compound; space group; case; functional; remark; maximum zone-center phonon frequency (no LO-TO splitting) [cm-1]; expt.
triclinic AlPTeSe3; No. 1; -; MACE-MPA-0+D3(BJ) (machine-learned potential); without LO-TO splitting; 375; -
monoclinic Cu5In; No. 12; biaxial ε∥ = +3%, (001) plane; PBEsol; without LO-TO splitting; 239; -
monoclinic AgScSO5; No. 15; -; MACE-MPA-0 (machine-learned potential); without LO-TO splitting; 1049; -
BaHfP2O8; C2/m; +1.5% uniaxial strain along [001]; r²SCAN; without LO-TO splitting; 1193; -
AuCuGa2O4; P-6m2; at 4 GPa; r²SCAN; without LO-TO splitting; 764; -
Hg2InAlI4; P1; +2.25% biaxial strain in the (001) plane, other dimensions held; r²SCAN; without LO-TO splitting; 332; -
monoclinic RbK2InCl4; No. 10; -; LDA; without LO-TO splitting; 169; -
monoclinic Ba2Y2O5; No. 12; -; PBEsol; without LO-TO splitting; 504; -
orthorhombic SiS2; No. 33; biaxial ε∥ = -0.75%, (001) plane; HISS; without LO-TO splitting; 602; unstrained SiS2 (bulk chain structure of edge-sharing tetrahedra, Ibam): highest zone-centre phonon 630 cm⁻¹ (Raman)
triclinic In2P2S2Te5Se; No. 1; under uniaxial strain of +1% in the [010] direction, other dimensions fixed; r²SCAN; without LO-TO splitting; 518; -
tetragonal CuScSe2; No. 122; -; SG4; without LO-TO splitting; 282; -
rhombohedral Hg8S6SeTe; No. 160; -; PET-OMat-S (machine-learned potential); without LO-TO splitting; 265; -
tetragonal AlAsO4; No. 109; -; r²SCAN; without LO-TO splitting; 875; -
K2ZrRuO6; Amm2; -; MACE-MPA-0 (machine-learned potential); without LO-TO splitting; 738; -
rhombohedral Pb3SnSe3Te; No. 160; biaxial ε∥ = -2%, (0001) plane; PET-OMat-S (machine-learned potential); without LO-TO splitting; 156; -
tetragonal BaRuIrGe2; No. 119; -; SevenNet-0 (machine-learned potential); without LO-TO splitting; 223; -